Formula & Space group & System & measured & Method & Remark & Result \\
\hline
La$_2$OS$_2$ & Ibam, #72 & - & - & HSE06 & - & calculated largest spacing between adjacent energy levels near the Fermi level 1.948 eV; calculated highest occupied to lowest unoccupied eigenvalue gap 1.948 eV \\
BiCa$_2$Na$_3$O$_6$ & Fddd, #70 & V$_\text{Ca}^{×}$, 24-atom cell & - & HSE06 & - & calculated largest spacing between adjacent energy levels near the Fermi level 2.622 eV; calculated highest occupied to lowest unoccupied eigenvalue gap 0.495 eV; net μ$_{spin}$ per cell 2 Bohr magnetons; maximum atom-resolved spin moment 0.552 Bohr magnetons \\
H$_4$KMgRb & I4mm, #107 & - & - & HSE06 & - & calculated largest spacing between adjacent energy levels near the Fermi level 4.355 eV; calculated highest occupied to lowest unoccupied eigenvalue gap 4.355 eV \\
B6P5As & Cm & neutral P vacancy (site 4 of 5), 24-atom cell & - & DSH & doubtful: the cell, or its vacuum, may be too small for this result & calculated largest spacing between adjacent energy levels near the Fermi level 1.579 eV; calculated highest occupied to lowest unoccupied eigenvalue gap 1.579 eV \\
BiI$_6$NaTl$_2$ & R3, #146 & Pb$_\text{Tl}$ (site 1 of 2), 12.5% Pb & - & LDA & - & calculated largest spacing between adjacent energy levels near the Fermi level 2.037 eV; calculated highest occupied to lowest unoccupied eigenvalue gap 0.000 eV \\
Br$_3$IrTe$_6$ & R$\bar{3}$c, #167 & Co$_\text{Ir}$, 1 in 4 & - & DD-r²SCANH & - & calculated largest spacing between adjacent energy levels near the Fermi level 1.725 eV; calculated highest occupied to lowest unoccupied eigenvalue gap 1.725 eV \\
γ-lithium thiophosphate & - & Sb$_\text{S}$ (site 1 of 3), 1 in 16 & - & r2SCAN & - & calculated largest spacing between adjacent energy levels near the Fermi level 1.054 eV; calculated highest occupied to lowest unoccupied eigenvalue gap 1.054 eV \\
LaPS & Pnma, #62 & - & - & MN12-SX & - & calculated largest spacing between adjacent energy levels near the Fermi level 0.636 eV; calculated highest occupied to lowest unoccupied eigenvalue gap 0.636 eV \\
CoSbTh & F$\bar{4}$3m, #216 & - & - & r2SCAN & - & calculated largest spacing between adjacent energy levels near the Fermi level 0.765 eV; calculated highest occupied to lowest unoccupied eigenvalue gap 0.765 eV \\
HgZn3Se3Te & Pm & - & - & HSE06 & - & calculated largest spacing between adjacent energy levels near the Fermi level 1.103 eV; calculated highest occupied to lowest unoccupied eigenvalue gap 1.103 eV \\
ScZn3InO6 & R3m & Zr substituting for In, 1 in 4 & - & BEEF-vdW & - & calculated largest spacing between adjacent energy levels near the Fermi level 1.564 eV; calculated highest occupied to lowest unoccupied eigenvalue gap 0.000 eV \\
X2-yttrium orthosilicate & - & - & optical gap = 6.69 eV (8 K) & DD-RSH-CAM & - & calculated largest spacing between adjacent energy levels near the Fermi level 8.129 eV; calculated highest occupied to lowest unoccupied eigenvalue gap 8.129 eV \\
Al6PAsSb4 & P1 & - & - & r2SCAN & - & calculated largest spacing between adjacent energy levels near the Fermi level 1.175 eV; calculated highest occupied to lowest unoccupied eigenvalue gap 1.175 eV \\
ordered Cd$_{0.5}$Zn$_{0.5}$S & P$\bar{4}$m2, #115 & O$_\text{i}^{×}$, 32-atom cell & - & HSE06 & - & calculated largest spacing between adjacent energy levels near the Fermi level 2.377 eV; calculated highest occupied to lowest unoccupied eigenvalue gap 2.377 eV \\
YH2Cl & P6/mmm & Se substituting for Cl, 25% Se & - & WC & doubtful & calculated largest spacing between adjacent energy levels near the Fermi level 0.289 eV \\
NaLi2LaBi2 & C2/m & neutral Bi vacancy, 24-atom cell & - & DD-PBE0 & - & calculated largest spacing between adjacent energy levels near the Fermi level 0.428 eV; calculated highest occupied to lowest unoccupied eigenvalue gap 0.000 eV \\
Ba$_3$C$_3$N$_3$Rh & P6$_3$/m, #176 & - & - & PBEsol & - & calculated largest spacing between adjacent energy levels near the Fermi level 0.450 eV; calculated highest occupied to lowest unoccupied eigenvalue gap 0.450 eV \\
ordered Sn$_{0.0625}$Si$_{0.4375}$Ge$_{0.5}$ & Pmm2, #25 & - & - & GFN1-xTB (tight binding) & - & calculated largest spacing between adjacent energy levels near the Fermi level 0.309 eV; calculated highest occupied to lowest unoccupied eigenvalue gap 0.309 eV \\
anatase-type tin dioxide & - & V$_\text{Sn}^{×}$, 30-atom cell & undoped SnO2 (rutile, P42/mnm): band gap = 3.5 eV & PBEsol & - & calculated largest spacing between adjacent energy levels near the Fermi level 1.348 eV; calculated highest occupied to lowest unoccupied eigenvalue gap 0.000 eV \\
HfSe$_{10}$Sn$_4$ & P$\bar{3}$m1, #164 & Bi$_\text{Sn}$ (site 1 of 2), 8.33% Bi & - & r²SCAN+D3(BJ) & - & calculated largest spacing between adjacent energy levels near the Fermi level 0.394 eV; calculated highest occupied to lowest unoccupied eigenvalue gap 0.000 eV \\
CsGeO6I & P312 & neutral O vacancy, 27-atom cell & - & r2SCAN & - & calculated largest spacing between adjacent energy levels near the Fermi level 2.741 eV; calculated highest occupied to lowest unoccupied eigenvalue gap 2.741 eV \\
ordered Hg$_{0.375}$Zn$_{0.625}$S$_{0.125}$Se$_{0.875}$ & Pm, #6 & S$_\text{i}^{×}$, 32-atom cell & - & GW (G0W0 from PBEsol) & - & calculated largest spacing between adjacent energy levels near the Fermi level 0.793 eV; calculated highest occupied to lowest unoccupied eigenvalue gap 0.793 eV \\
KPZn & P6$_3$/mmc, #194 & Sn$_\text{P}$, 1 in 8 & - & RS-DDH & doubtful & calculated largest spacing between adjacent energy levels near the Fermi level 0.576 eV; net μ$_{spin}$ per cell 0.000 Bohr magnetons; maximum atom-resolved spin moment 0.000 Bohr magnetons \\
In3Al5PAs7 & Cm & Zn substituting for Al (site 2 of 5), 1 in 15 & - & BLYP+D3 & - & calculated largest spacing between adjacent energy levels near the Fermi level 0.685 eV; calculated highest occupied to lowest unoccupied eigenvalue gap 0.000 eV \\
YVO4 & I41/amd & Pt substituting for V, 16.7% Pt & undoped YVO4 (I41/amd): optical gap = 3.7 eV (powder, 295 K, inflection point of the photoluminescence excitation edge) & MS-B86bl & - & calculated largest spacing between adjacent energy levels near the Fermi level 0.755 eV; calculated highest occupied to lowest unoccupied eigenvalue gap 0.755 eV \\
ordered In$_{0.5}$Ga$_{0.5}$As$_{0.75}$Sb$_{0.25}$ & Pmm2, #25 & - & - & HSE06 & - & calculated largest spacing between adjacent energy levels near the Fermi level 0.362 eV; calculated highest occupied to lowest unoccupied eigenvalue gap 0.362 eV \\
Hg$_3$MgTe$_6$Zn$_2$ & P3m1, #156 & - & - & HSE03 & - & calculated largest spacing between adjacent energy levels near the Fermi level 0.508 eV; calculated highest occupied to lowest unoccupied eigenvalue gap 0.508 eV \\
KSe$_4$TaTl$_2$ & I$\bar{4}$2m, #121 & V$_\text{Se}^{×}$, 32-atom cell & - & GW (G0W0 from r²SCAN) & - & calculated largest spacing between adjacent energy levels near the Fermi level 1.811 eV; calculated highest occupied to lowest unoccupied eigenvalue gap 1.131 eV \\
2H β-CCuNS & - & - & band gap = 3.6 eV & TM & - & calculated largest spacing between adjacent energy levels near the Fermi level 1.926 eV; calculated highest occupied to lowest unoccupied eigenvalue gap 1.926 eV \\
Nb$_4$O$_{12}$V & P1, #1 & Ti$_\text{Nb}$ (site 2 of 4), 1 in 8 & - & PBE0-1/3 & - & calculated largest spacing between adjacent energy levels near the Fermi level 4.572 eV; calculated highest occupied to lowest unoccupied eigenvalue gap 4.572 eV; net μ$_{spin}$ per cell 1 Bohr magnetons; maximum atom-resolved spin moment 0.818 Bohr magnetons \\
Bi$_3$CsMg$_4$ & P4/mmm, #123 & In$_\text{Mg}$, 1 in 16 & - & HSE06 & - & calculated largest spacing between adjacent energy levels near the Fermi level 0.469 eV; calculated highest occupied to lowest unoccupied eigenvalue gap 0.000 eV \\
Bi$_2$S$_4$Sr & Cmcm, #63 & - & - & r2SCAN & - & calculated largest spacing between adjacent energy levels near the Fermi level 1.310 eV; calculated highest occupied to lowest unoccupied eigenvalue gap 1.310 eV \\